Calculated properties

formula & space group & case & method & remark & result & observed \\
\hline
MgSe2Zn & R-3m & +3.38% shear strain between [11-20] and [0001] & DFT-PBEsol & without LO-TO splitting & highest phonon wavenumber at q = 0 (without LO–TO splitting) 270 1/cm & - \\
KF & Fm-3m & - & GW (G0W0@LDA) & - & calculated energy gap 10.21 eV & band gap 10.7 eV (rocksalt) \\
C2NbZr & P4/mmm & - & WC & - & electronic density of states near the Fermi level (within about 0.4 eV) 0.303 states/eV per atom & - \\
ScPb3Se4 & Pm-3m & - & DFT-PBE & - & Voigt–Reuss–Hill shear modulus 22.23 GPa; Young's modulus (Voigt–Reuss–Hill average) 58.25 GPa; highest zone-center phonon frequency of the computed cell 117.9 1/cm; VRH Poisson's ratio 0.310; longitudinal wave velocity of the polycrystalline aggregate 3.326 km/s; isotropic aggregate VS 1.744 km/s & - \\
beta-carborundum & - & - & PET-MAD-S 1.6 (machine-learned potential) & - & cell volume per atom 10.3 Å^3/atom & volume 10.35 Å³/atom (diffraction) \\
MgCdS2 & P3m1 & +1.5% uniaxial strain along [0001] & PBE0@PBE & - & calculated minimum direct energy gap 3.637 eV & - \\
AlB2-type zirconium boride & - & at 10 GPa & DFT-PBEsol & doubtful & Drude plasma frequency for light polarized along c 4.432 eV & - \\
B4 zinc monoxide & - & -2.25% biaxial strain in the (0001) plane, other dimensions held & GW (G0W0@PBE) & - & calculated energy gap 2.13 eV & unstrained ZnO (wurtzite, P63mc): band gap 3.4 eV (300 K) \\